Calculated properties

We ran r²SCAN+rVV10 on FeMn$_2$Si [F-43m, No. 216] (remark: not the ground state) and found that its volume per atom is 11.9 A^3/atom.

When Mg$_7$S$_2$Se$_2$Te$_3$ [C2/m, No. 12] is calculated with DFT-PBEsol, the lowest optical-branch frequency at the BZ center (negative for an imaginary mode) is 55.37 1/cm.

When CdCu$_2$GeSe$_2$Te$_2$ [C2, No. 5] is calculated with DFT-HSE06, the average electron effective mass is 0.09 m_e.

When BiCa$_3$Cd$_6$Sb$_2$ [C2/m, No. 12] is calculated with DFT-PBEsol, the ρ$_{calc}$ is 7.050 g/cm³, the average nearest-neighbour interatomic distance is 3.109 angstrom, the a is 11.75 angstrom, the b lattice parameter is 6.304 angstrom, the unit-cell edge length c is 7.984 angstrom and the β (conventional cell) is 96.53 °.

We ran DFT-HSE06 on Al$_3$BGaP$_5$ [R3m, No. 160] ((0001) biaxial strain, ε = +1%) and found that its calculated bandgap is 1.61 eV.

When Ba$_2$CuNTi [P4/mmm, No. 123] is calculated with HSEsol (remark: without LO-TO splitting), the highest-frequency Γ mode without LO–TO splitting is 433 1/cm.

When AlCuNi$_2$ [I4/mmm, No. 139] ((001) biaxial strain, ε = +1%) is calculated with mBEEF, the volume per atom is 11.2 A^3/atom.

When F$_6$YZr [Fm-3m, No. 225] (constrained to the ScZrF$_6$ lattice) is calculated with SevenNet-0 (machine-learned potential) (remark: without LO-TO splitting), the highest-frequency Γ mode without LO–TO splitting is 570 1/cm.

When AsB$_6$P$_3$Sb$_2$ [P1, No. 1] is calculated with DFT-r2SCAN, the volume per atom is 13.9 A^3/atom.

When SnTe [R-3m, No. 166] is calculated with r²SCAN+rVV10, the lowest optical-branch frequency at the BZ center (negative for an imaginary mode) is 51.64 1/cm.

We ran r²SCANh on SeZn [P3m1, No. 156] ((0001) biaxial strain, ε = +1%) and found that its calculated bandgap is 2.41 eV. In the lab, unstrained SeZn (cubic (Td)) shows a band gap of 2.82 eV (single crystal, direct).

We ran DFT-r2SCAN on MoSi2-type AlAu$_2$ (+3% biaxial strain parallel to (110), zero out-of-plane strain) and found that its average DOS within approximately ±0.2 eV of the Fermi level is 0.226 states/eV per atom, its avg. Fermi velocity v$_F$ is 12.33 10⁵ m/s, its strain-induced change in total energy is 27.30 meV per atom and its average in-plane normal stress (+ tensile, − compressive) is 7.983 GPa.

When In4GaP3Sb2 [R3m] is calculated with DFT-PBEsol, the volume per atom is 27.8 A^3/atom.

We ran MACE-MPA-0 (machine-learned potential) on Lu$_3$N$_3$O$_4$Si$_2$ [I-4m2, No. 119] and found that its C$_{44}$ is 141.7 GPa, its Hill-averaged Poisson ratio is 0.280, its aggregate compressional wave velocity V$_P$ is 6.494 km/s, its shear sound speed (polycrystalline) is 3.589 km/s and its elastic-constant Debye temperature T$_D$ is 547.0 K.

We ran rVV10 on GeIn2Te4 [R-3m] and found that its bulk modulus K is 34 GPa.

We ran DFT-HSE06 on BVO4 [I-4] and found that its a is 4.932 angstrom, its unit-cell edge length c is 7.211 angstrom, its ρ$_{calc}$ is 2.381 g/cm³ and its average nearest-neighbour interatomic distance is 1.495 angstrom.

When ClLaO$_3$Se [P2$_1$/m, No. 11] is calculated with SevenNet-l3i5+D3(BJ) (machine-learned potential) (remark: without LO-TO splitting), the highest-frequency Γ mode without LO–TO splitting is 814 1/cm.

When WTiC2 [P-6] is calculated with r²SCAN+SOC, the calculated bandgap is 0.00 eV.

When RuTa$_3$ [Pm-3n, No. 223] (constrained to the Mo$_3$Ru lattice) is calculated with DFT-PBEsol, the intrinsic resistivity at 300 K is 17.8 micro-ohm cm.

When AsCaCdH [P6$_3$mc, No. 186] (+1% axial strain in the [11-20] direction) is calculated with B1WC, the calculated min. direct gap is 2.001 eV, the strain-induced change in total energy is 0.503 meV per atom and the longitudinal stress in uniaxial tension (+) or compression (−) is 0.875 GPa.

We ran HSE12s on C$_2$Na$_2$Pd [P-3m1, No. 164] (-2.4% axial strain in the [0001] direction) (remark: doubtful: the k-points may have missed a band edge, or a crossing of bands) and found that its calculated bandgap is 1.58 eV. Experimentally, unstrained C2Na2Pd (P-3m1) has a smallest direct gap of 2.09 eV (powder, diffuse reflectance).

We ran r²SCAN+D3(BJ) on H$_6$IrLa [R-3m, No. 166] ((11-20) biaxial strain, ε = +1.2%) and found that its volume per atom is 9.4 A^3/atom.

When Ag2Se [P-3m1] is calculated with DFT-HSE06, the average DOS within approximately ±0.2 eV of the Fermi level is 0.063 states/eV per atom.

When AlAs$_2$Ga$_3$Sb$_2$ [Pmm2, No. 25] ((100) biaxial strain, ε = +0.8%) is calculated with DFT-HSE06, the a is 4.169 angstrom, the b lattice parameter is 4.220 angstrom, the unit-cell edge length c is 11.92 angstrom, the ρ$_{calc}$ is 4.985 g/cm³, the average nearest-neighbour interatomic distance is 2.541 angstrom and the shortest bond length from Al to its first coordination sphere is 2.503 angstrom.